First-principles data

zabuyelite (lithium carbonate)
functional: HSE06
average volume per atom: 10 Å³ per atom
expt.: volume = 9.74 Å³/atom (diffraction)

KHf4S8 (space group F-43m)
functional: PBE
E_f: -1.5 eV per atom

Cs6Tl2Pb3Sn4 (space group P1)
functional: r2SCAN
average volume per atom: 51 Å³ per atom

MnPS4 (space group I-4)
functional: r2SCAN
maximum local magnetic moment: 3.66 Bohr magnetons
magnetization: 0.34 T
energy advantage of parallel spin alignment over the best alternative arrangement: 8 meV per magnetic atom

EuNi2Ru2B4 (space group P4_2)
functional: PBE
shear modulus μ: 102 GPa
modulus of elasticity in tension: 260 GPa

Ni6Be3Si2 (space group R-3m)
functional: r2SCAN
E_f: -0.4 eV per atom

ReRu (space group Pmma)
functional: PBEsol with the coupling to phonons
Sommerfeld coefficient: 5.46 mJ/(mol K²)

V2Mo3SiB2 (space group C2)
functional: r2SCAN
average volume per atom: 12 Å³ per atom

Na2FeO3 (space group P-1)
functional: r2SCAN
density ρ: 3.85 g/cc
decomposition energy ΔEd (compound minus competing phases): 4 meV per atom
cohesive energy of the solid: 4.23 eV per atom

AgHgAsS3 (space group Cc)
functional: PBE
total magnetic moment per atom: 0.0 μB per atom

Li6UN4 (space group P-42m), no spin
functional: PBE
average volume per atom: 11 Å³ per atom

LiMnAs (space group P42/mmc)
functional: r2SCAN
E_f: -0.7 eV per atom

Cs2WBr6 (space group P4/mmm)
functional: r2SCAN+rVV10
E_f: -1.2 eV per atom
expt.: Cs2WBr6 (Fm-3m): formation enthalpy = -1132 kJ/mol (single crystal, 298 K)

Ba3PdS5 (space group P6_3/mcm)
functional: r2SCAN+rVV10
total magnetic moment per atom: 0.1 μB per atom

PrGa2 (space group P6/mmm)
functional: PBE
density ρ: 6.69 g/cc
decomposition energy ΔEd (compound minus competing phases): -69 meV per atom
N(EF): 0.45 per eV per atom

defect chalcopyrite cadmium gallium telluride
functional: r2SCAN
E_f: -0.5 eV per atom